Calculated properties

compound  space group  system  functional  remark  result  expt.
open-framework Si (Si24)  -  (010)-plane biaxial strain: +0.5%  PBEsol  -  atomic volume 21.8 Å³/atom  unstrained Si (Fd-3m): volume 20.02 Å³/atom (diffraction)
SnHgAs2  I-42d  -  PET-OMAD-S (machine-learned potential)  -  atomic volume 28.1 Å³/atom  -
SnTi2N  R-3m  -  PET-OMAD-S (machine-learned potential)  -  lowest zone-center optical phonon frequency (negative if imaginary) 85.14 1/cm  -
Zn3BeS4  R3m  +2.4% [1-100] uniaxial strain  PBEsol  -  lowest zone-center optical phonon frequency (negative if imaginary) 58.55 1/cm; average high-frequency dielectric constant 5.895; directionally averaged long-wavelength refractive index 2.428  -
InNiCoHf  I-4m2  -  WC  -  net magnetic moment μ 0.12 μ_B/atom  -
Sn2Al3ZnCa3  P-62m  -  PBEsol  -  formation energy from the elements -0.44 eV per atom  -
AlRbCs2Cl6  Fm-3m  -  HLE17  -  calculated minimum direct band gap 5.772 eV  -
YbWF6  Fm-3m  -  SevenNet-0 (machine-learned potential)  without LO-TO splitting  top zone-centre optical mode 596 1/cm  -
Ba3SiO5  P-43m  -  PBEsol  without LO-TO splitting  top zone-centre optical mode 841 1/cm  -
KLi4NBr2  R-3m  -  LDA  -  calculated bandgap energy 1.01 eV  -
CdAg2SiSeTe3  Cm  -  HSE06  -  calculated minimum direct band gap 1.097 eV  -
PtSrSi3  I4mm  at 5 GPa  rev-vdW-DF2  -  atomic volume 17.9 Å³/atom  -